| Crystal | Symmetry | Case | Functional | Result | expt. |
|---|---|---|---|---|---|
| rock-salt lead(II) sulfide | Fm-3m | at 4 GPa | GGA-PBE | modulus of rigidity (Hill average) 33.91 GPa; aggregate Young's modulus Y (VRH) 87.53 GPa; elastic stiffness c11 169.1 GPa; elastic stiffness c12 19.95 GPa; elastic stiffness c44 18.75 GPa; ν_H 0.290 | PbS (Fm-3m) at ambient pressure: Young's modulus 68.95 GPa (polycrystal, PECS sintered, resonant ultrasound spectroscopy), C44 23 GPa (300 K); PbS (cubic, Fm-3m) at ambient pressure: shear modulus 33 GPa (polycrystal, 293 K), C12 29.8 GPa, Poisson's ratio 0.27 (polycrystal, 293 K); PbS (galena, Fm-3m) at ambient pressure: C11 127 GPa (single crystal, 298 K) |
| Cs3CdCl5 | I4/mcm | - | GGA-PBEsol | modulus of rigidity (Hill average) 6.98 GPa; aggregate Young's modulus Y (VRH) 17.68 GPa; elastic stiffness c11 18.34 GPa; elastic stiffness c12 7.59 GPa; elastic stiffness c13 10.46 GPa | - |
| CGeSi14 | P-42m | - | PET-MAD-S 1.6 (machine-learned potential) | modulus of rigidity (Hill average) 63.04 GPa; aggregate Young's modulus Y (VRH) 155.1 GPa; elastic stiffness c11 157.8 GPa; elastic stiffness c12 64.93 GPa; elastic stiffness c13 64.12 GPa; elastic stiffness c33 159.6 GPa | - |
| niobium arsenide | I41md | - | GGA-PBE | modulus of rigidity (Hill average) 88.29 GPa; aggregate Young's modulus Y (VRH) 224.2 GPa; elastic stiffness c11 268.1 GPa; elastic stiffness c12 139.7 GPa; elastic stiffness c13 110.9 GPa; elastic stiffness c33 217.8 GPa | - |